{"compound": "Na3BaLuSe4", "space_group": "P-43m", "method": "DFT-PBEsol", "lattice constant a [Å]": 6.643, "density [g/cm³]": 3.950, "mean distance to the nearest neighbour [Å]": 2.815, "shortest distance from Se to its first shell of neighbours [Å]": 2.687, "longest distance from Se to its first shell of neighbours [Å]": 3.066}
{"compound": "WHf2SiO8", "space_group": "Imm2", "method": "DFT-PBEsol", "volume [Å³/atom]": 10.8}
{"compound": "3C-SiC", "system": "ε_biax = +1% in the (111) plane", "experiment": "unstrained SiC (F-43m): volume = 10.35 Å³/atom (diffraction)", "method": "Tersoff (force field)", "volume [Å³/atom]": 10.0}
{"compound": "galena (PbS)", "space_group": "Fm-3m", "system": "initialized in the R3m phase", "experiment": "volume = 26.06 Å³/atom (250 K, diffraction)", "method": "DFT-PBEsol", "volume [Å³/atom]": 25.7}